Task: estimate the PBE result for V4Co3Ni5Sn4 [P-43m].
Answer: spin polarization near the Fermi level 1.93 % and maximum local spin moment 0.054 Bohr magnetons

Q: What does PBE give for Fe$_2$Co$_2$N [P4/mmm, No. 123] (external pressure of 5 GPa) (remark: doubtful)?
A: The spin polarization near the Fermi level is -48.52 %.

Task: estimate the r2SCAN result for Ca$_2$CeWS$_6$ [P4/mmm, No. 123].
Answer: spin polarization near the Fermi level 83.14 %

Task: estimate the LDA result for L12 Ni3Fe [Pm-3m].
Answer: spin polarization near the Fermi level -61.97 % and maximum local spin moment 2.706 Bohr magnetons
Measurements on Ni3Fe (Pm-3m) find an ordered moment of 2.97 μB (Cu3Au type (L1_2), for Fe, 298 K, neutron diffraction and magnetization).

Task: estimate the PBE result for Li2CrFeO4 [I-4m2].
Answer: spin polarization near the Fermi level -15.03 % and maximum local spin moment 3.672 Bohr magnetons

Task: estimate the r2SCAN result for CoSnF6 [Fm-3m].
Answer: spin polarization near the Fermi level -100 % and maximum local spin moment 2.615 Bohr magnetons

Task: estimate the PBE+D3(BJ) result for hexagonal Mo2 Re1 Se8 W1 [No. 187] (+2% (0001) biaxial strain) (remark: doubtful).
Answer: spin polarization near the Fermi level 18.92 %

Q: What does PW91 give for Hf$_2$Nb$_2$VN$_5$ [I4/mmm, No. 139]?
A: The spin polarization near the Fermi level is 17.79 % and the maximum local spin moment is 1.296 Bohr magnetons.

Task: estimate the PBE result for Sr$_2$RuNbO$_6$ [P4/mmm, No. 123] (-1% axial strain in the [110] direction) (remark: doubtful).
Answer: spin polarization near the Fermi level -43.69 %

Task: estimate the PBEsol result for hcp Ni [P6$_3$/mmc, No. 194].
Answer: spin polarization near the Fermi level -83.04 %, maximum local spin moment 0.631 Bohr magnetons and energy relative to the body-centred cubic (bcc) structure -74.39 meV per atom
When Ni (Fm-3m) is measured, the ordered moment is 0.62 μB (for Ni, neutron scattering).

Q: What does LDA give for Fe$_3$CoPtNi [P4mm, No. 99]?
A: The spin polarization near the Fermi level is -60.30 % and the maximum local spin moment is 2.671 Bohr magnetons.

Q: What does revPBE give for Ba$_2$Mn$_3$As$_2$O$_2$ [I$\bar{4}$m2, No. 119] (-1% axial strain in the [110] direction) (remark: doubtful)?
A: The spin polarization near the Fermi level is -49.98 %.

Task: estimate the PBE result for Pb2TiRuO6 [Pmm2] (on the lattice of Ba2TiRuO6) (remark: doubtful).
Answer: spin polarization near the Fermi level 21.48 % and maximum local spin moment 0.471 Bohr magnetons

Task: estimate the PBEsol result for Ti4Co5Ni [P4/mmm].
Answer: spin polarization near the Fermi level -10.74 %

Q: What does PBE give for Tl2MnCoBr6 [P-3m1] (+1.5% biaxial strain in the (0001) plane) (remark: doubtful)?
A: The spin polarization near the Fermi level is -65.56 %.

Task: estimate the SCAN result for LiLaRu2O6 [P4/mmm] (at 20 GPa) (remark: doubtful).
Answer: spin polarization near the Fermi level -44.21 % and maximum local spin moment 1.362 Bohr magnetons

Task: estimate the optB86b-vdW result for HfNb$_2$VO$_8$ [Cmmm, No. 65] (+1.6% axial strain in the [001] direction).
Answer: spin polarization near the Fermi level 64.26 % and maximum local spin moment 1.810 Bohr magnetons

Task: estimate the PBEsol result for cubic CaRuO$_3$ [Pm$\bar{3}$m, No. 221].
Answer: spin polarization near the Fermi level 8.21 % and maximum local spin moment 0.808 Bohr magnetons

Task: estimate the SCAN result for cubic CaVO3 [Pm-3m] (remark: doubtful).
Answer: spin polarization near the Fermi level 72.97 % and maximum local spin moment 0.943 Bohr magnetons

Task: estimate the PBE result for Tl$_2$CrMnCl$_6$ [P4/mmm, No. 123] (ε = -3% along [100], all other strain components zero) (remark: doubtful).
Answer: spin polarization near the Fermi level 83.21 %

Q: What does RPBE give for ZnCo$_2$Ge [Fm$\bar{3}$m, No. 225] (remark: doubtful)?
A: The spin polarization near the Fermi level is 44.39 %.

Q: What does PBEsol give for FeAg [Cmmm, No. 65] (remark: doubtful)?
A: The spin polarization near the Fermi level is -64.20 %.

Q: What does PBEsol give for BeCo [Pm-3m] (remark: doubtful)?
A: The spin polarization near the Fermi level is -44.02 %.

Task: estimate the LDA result for YBaCuFeO$_5$ [P4mm, No. 99] (+3% axial strain in the [001] direction).
Answer: spin polarization near the Fermi level -25.37 %, maximum local spin moment 3.233 Bohr magnetons, energy difference ΔE with respect to the unstrained lattice 2.968 meV per atom and uniaxial stress σ (positive in tension) 2.838 GPa